geikielite (MgTiO3) in R-3 by optB88-vdW (remark: without LO-TO splitting) => highest phonon wavenumber at q = 0 (without LO–TO splitting) 697 1/cm [experiment: highest zone-centre phonon 714 cm⁻¹ (powder, 293 K, Raman spectroscopy)]
rock-salt BaO in Fm-3m by vdW-DF-cx (remark: without LO-TO splitting) => highest phonon wavenumber at q = 0 (without LO–TO splitting) 101 1/cm [experiment: highest zone-centre phonon 146 cm⁻¹ (infrared TO mode)]
scheelite-type CaMoO4 in I41/a by r2SCAN0 (remark: without LO-TO splitting) => highest phonon wavenumber at q = 0 (without LO–TO splitting) 945 1/cm [experiment: highest zone-centre phonon 880 cm⁻¹ (scheelite, powder, Raman)]
palmierite-type barium orthovanadate by revPBE+D3 (remark: without LO-TO splitting) => highest phonon wavenumber at q = 0 (without LO–TO splitting) 847 1/cm